First-principles data

MACE-MPA-0 (machine-learned potential) run on (100) FeNiB2 surface [Pmn21], thickness t = 9.2 Å finished: specific surface energy = 2.49 J/m2
rev-vdW-DF2 run on carbon (C) [R-3m], 2D sheet, 1 layer thick (remark: doubtful) finished: E_vac − E_F = 4.40 eV; vs observed: C (P63/mmc): work function = 4.8 eV (film, 7 layers, Kelvin probe force microscopy in ultra-high vacuum)
SevenNet-l3i5+D3(BJ) (machine-learned potential) run on W2Mo2S5Se3 [P3m1], substitutional antimony impurity at the sulfur site (site 4 of 5), 1 out of 15 finished: substitution energy E_sub = 2.22 eV
LDA run on Fe2Pt8Co5Ni [I-42m] finished: D(E) averaged from about 0.4 eV below to about 0.4 eV above E_F = 1.183 states/eV per atom, spin polarisation of the electronic states near the Fermi level = -39.74 %, largest local magnetic moment (spin contribution) = 2.811 μ_B
vdW-DF-C09 run on (001) B1 titanium monocarbide surface, thickness t = 8.6 Å finished: D(E) averaged from about 0.2 eV below to about 0.2 eV above E_F = 0.162 states/eV per atom
LDA run on Ga2Al3 [Immm] finished: D(E) averaged from about 0.4 eV below to about 0.4 eV above E_F = 0.385 states/eV per atom
PBE run on Ga5P2As3 [R3m] finished: cell volume per atom = 22.5 Å^3/atom
rSCAN run on Ti2CN [R-3m] finished: D(E) averaged from about 0.4 eV below to about 0.4 eV above E_F = 0.307 states/eV per atom
LDA run on α-SnSe [Pnma], sheet, 1 layer finished: ionization potential (IP) = 4.58 eV; vs observed: SnSe (orthorhombic (GeS-type, Pnma)): ionisation energy = 4.92 eV ((100) face, XPS secondary cut-off)
PBEsol run on Sn3GeSi2N8 [Imm2], neutral missing nitrogen atom (next to 1 Ge, 1 Si and 2 Sn), 28-site supercell, all Δμ = 0 relative to the elemental phases finished: formation energy = 1.80 eV
PBE0@PBE run on InGaP2 [Pmn21], (110) surface, 7.1 Å film finished: calculated energy band gap = 2.16 eV; vs observed: bulk InGaP2 (phase not stated): band gap = 1.8 eV
MACE-MPA-0 (machine-learned potential) run on (11-20) Al2PAs surface [R3m], thickness t = 11.8 Å finished: specific surface energy = 0.71 J/m2